Mo3Si4Ge2 (C2) was studied in PET-OMAD-S (machine-learned potential), where its lowest optical phonon at the zone centre (negative if imaginary) equals 154.7 cm⁻¹.
VTaNa2S4 (P-62m) was studied in r²SCANh, where its median energy of the optical transitions equals 3.799 eV.
Within vdW-DF2, TiMoNbO6 (P-31c) (remark: not the ground state) is found to have a largest spin moment on one atom of 2.136 μB.
Sb2S3 (antimony trisulfide) (R-3c) was studied in DFT (PBEsol) (remark: doubtful: it relaxed to a cell whose proportions differ from the given one's by over 8%), where its formation energy equals -0.2 eV per atom. Experiment gives Sb2S3 (Pnma) a formation enthalpy of -0.312 eV/atom (298 K).
Within HSE06+D3(BJ), C2As2F12N2Te4 (P21/c) (at 2 GPa) is found to have a computed band gap of 2.1 eV.
Within r²SCAN+rVV10, AgNi4Ca2P3 (P-4m2) (remark: doubtful) is found to have a density of states within about 0.2 eV of the Fermi level of 0.480 states/eV per atom.
Within HSE06+D3(BJ), 1T-VTe2 (P-3m1) (spins alternating (10-11) planes) is found to have a largest spin moment on one atom of 1.716 μB.
Within SevenNet-l3i5 (machine-learned potential), HgTlNO3Cl2 (P63/mmc) (remark: without LO-TO splitting) is found to have a highest zone-center phonon frequency of 1281 cm⁻¹.
Au3AlO6 (C2/m) (-1% uniaxial strain along [010]) was studied in DD-r²SCANH, where its computed band gap equals 2.4 eV.
Cu2In3Ca2 (C2/m) (on the lattice of Ca2Mg3Cu2) was studied in DFT (PBEsol), where its density of states within about 0.2 eV of the Fermi level equals 0.499 states/eV per atom.
SiAs (silicon arsenide) (R3m) was studied in rVV10, where its volume equals 24 Å³ per atom.
Sn2TiO6 (P-31m) (on the lattice of ZrSn2O6) was studied in GW (G₀W₀@HSE06), where its computed smallest direct gap equals 4.042 eV.
Heusler InFeCo2 was studied in DFT (PBEsol), where its volume equals 13 Å³ per atom. Experimentally, it has a volume of 11.67 Å³/atom (diffraction).
AlNbO4 (P21212) (+1% biaxial strain in the (100) plane, other dimensions held) was studied in optPBE-vdW, where its computed band gap equals 2.3 eV.
Nb2FeBa3O9 (P-3m1) was studied in PET-OMat-S (machine-learned potential) (remark: without LO-TO splitting), where its highest zone-center phonon frequency equals 744 cm⁻¹.
Within PBEsol+SOC, Al4Fe2Mn (R-3m) (at 5 GPa) (remark: doubtful) is found to have a density of states within about 0.4 eV of the Fermi level of 0.438 states/eV per atom, a largest spin moment on one atom of 2.741 μB and a largest orbital moment on one atom, in size of 0.033 μB.
CdZnCs4Sb2H2 (Pm) was studied in PBEsol0, where its computed smallest direct gap equals 2.544 eV.
Within DFT (PBEsol), HgB2GeO6 (R-3) (-1.5% biaxial strain in the (11-20) plane) is found to have a computed smallest direct gap of 2.325 eV.
C8H10INO (P-1) was studied in rVV10 (remark: doubtful), where its hole mass (harmonic mean over directions) equals 3.994 m_e.
Within r2SCAN meta-GGA, Sc2TeS (R3m) (+1% biaxial strain in the (10-10) plane) is found to have a strain normal to the (10-10) plane of -0.657 %.
PtCu3Al4 (Im-3m) was studied in DFT (PBEsol), where its volume equals 13 Å³ per atom.
Within DFT (PBEsol), Na2SrSe2 (P-3m1) (-2% biaxial strain in the (11-20) plane) is found to have a hole mass (harmonic mean over directions) of 0.684 m_e, an energy relative to the unstrained cell of 4.950 meV/atom and a mean in-plane stress, positive in tension of -1.320 GPa.
Within DFT-LDA, TaP2 (tantalum diphosphide) (P6/mmm) is found to have a volume of 14 Å³ per atom.
Within DFT (PBEsol), AlGaTl3Sb5 (Imm2) (-1.6% biaxial strain in the (010) plane) is found to have a density of states within about 0.2 eV of the Fermi level of 0.066 states/eV per atom, an energy relative to the unstrained cell of 3.909 meV/atom and a mean in-plane stress, positive in tension of -1.190 GPa.
GeCrF6 (R-3m) (on the lattice of GeWF6) was studied in r2SCAN meta-GGA, where its net magnetic moment equals 0.5 μB per atom.
Within SevenNet-0 (machine-learned potential), C40 molybdenum disilicide is found to have a volume of 14 Å³ per atom. Experimentally, MoSi2 (I4/mmm) has a volume of 13.42 Å³/atom (diffraction).
Within r2SCAN meta-GGA, Co6AlGa (P4/mmm) (-0.75% biaxial strain in the (110) plane) is found to have a density of states within about 0.2 eV of the Fermi level of 0.624 states/eV per atom, a spin polarisation near the Fermi level of -47.78 % and a largest spin moment on one atom of 1.779 μB.
Within DFT (PBEsol), Mg5Na (P6/mmm) is found to have a formation energy of 0.1 eV per atom.
Within MS-B86bl, Sb4Te3 (R-3m) is found to have a volume of 32 Å³ per atom.
AgBa2SbO6 (I4/m) (-2.4% uniaxial strain along [001]) was studied in revTPSS, where its mean electron effective mass equals 2.29 electron masses.
MnNb2Zr (P4/mmm) (+1.5% uniaxial strain along [110]) was studied in DFT (PBEsol), where its density of states within about 0.2 eV of the Fermi level equals 0.963 states/eV per atom, its mean Fermi velocity equals 3.657 10⁵ m/s, its energy relative to the unstrained cell equals 0.273 meV/atom and its uniaxial stress, positive in tension equals 0.600 GPa.
EuSrTi2O6 (I-42m) (at 6 GPa) was studied in r2SCAN meta-GGA, where its net magnetic moment equals 0.7 μB per atom.